| Compound | Symmetry | Case | observed | Theory | Computed band gap [eV] |
|---|---|---|---|---|---|
| 6R-tantalum diselenide | - | at a pressure of 3 GPa | TaSe2 (phase not stated) at ambient pressure: band gap = 0 eV (a metal, no gap) | HSE06+D3(BJ) | 0.0 |
| W3Pb | Pm-3n | - | - | AM05 | 0.0 |
| C3H12AlN | R3m | +1.2% biaxial strain in the (11-20) plane | - | DD-r2SCANH | 9.0 |
| Ag2InSeS2 | Cc, monoclinic | under biaxial strain of +1% in the (001) plane | - | SOGGA | 0.0 |
| HfMo2VN4 | Cm, monoclinic | - | - | N12 | 0.0 |
| Cu2In2S3Te | C2, monoclinic | at a pressure of 4 GPa | - | HSE06 hybrid DFT | 1.3 |
| In6AlAs5Sb2 | R3m, rhombohedral | - | - | HSE06 hybrid DFT | 0.0 |
| Ta2Nb3 | I4/mmm | - | - | HSEsol | 0.0 |
| CdZn3S4 | I-42m, tetragonal | - | Cd0.25Zn0.75S (alloy, P63mc): band gap = 3.2 eV (film, optical absorption) | DD-RSH-CAM | 3.5 |
| Pd4Ni3Sn2 | C2/m, monoclinic | - | - | HSE06 hybrid DFT | 0.0 |
| HgZn5S5Se | P3m1, trigonal | -1.6% uniaxial strain parallel to [0001] | - | M11 | 6.7 |
| PtPdAgIn | Pmmm, orthorhombic | - | - | GGA-PBEsol | 0.0 |
| CoNiSi | Pnma, orthorhombic | at a pressure of 10 GPa | - | mTASK | 0.0 |
| L12 Ag3In | - | +3.6% strain along the [111] axis, no transverse cell relaxation | - | MVS | 0.0 |
| orthorhombic germanium selenide | - | +0.75% uniaxial strain parallel to [010] | unstrained GeSe (Pnma): band gap = 1.13 eV (single crystal, room-temperature absorption) | GW (G0W0@r2SCAN) | 1.4 |
| SbTaO4 | Cmc2_1, orthorhombic | - | SbTaO4 (Pna21): band gap = 3.7 eV (powder, diffuse reflectance) | r2SCAN+rVV10 | 2.7 |
| bcc vanadium | - | under biaxial strain of +1% in the (111) plane | unstrained V (Im-3m): band gap = 0 eV (a metal, no gap) | HSE06 hybrid DFT | 0.0 |
| ε-Ag3Sn | Pmmn, orthorhombic | - | band gap = 0 eV (a metal, no gap) | OFR2 | 0.0 |
| Cs2Cu2Cd2Se3S | Cm | +2.25% uniaxial strain along [100], other dimensions held | - | M06-SX | 3.0 |
| C22H8S6 | P-1, triclinic | at a pressure of 1 GPa | - | GW (G0W0@PBE) | 1.9 |
| La3MnAlS7 | P6_3, hexagonal | spin polarization neglected | - | HSE06 hybrid DFT | 0.0 |
| SrWPO2 | P4/mmm | at 4 GPa | - | HSE06 hybrid DFT | 0.0 |
| PbGe4SiN8 | I-4, tetragonal | - | - | HSE06 hybrid DFT | 2.7 |
| HfCuGa2 | Cmcm, orthorhombic | at a pressure of 8 GPa | - | r2SCAN meta-GGA | 0.0 |